Calculated properties

## copper indium telluride(110) surface in I-42d
r2SCAN+rVV10 results
specific surface energy: 0.5 J/m^2

## AlGa3O6 in P-1
an optimally tuned hybrid with spin-orbit coupling results
theoretical VBM–CBM gap: 5.8 eV
measured: Al0.5Ga1.5O3 (alloy, monoclinic beta, C2/m): band gap = 5.15 eV (film, XPS energy loss onset)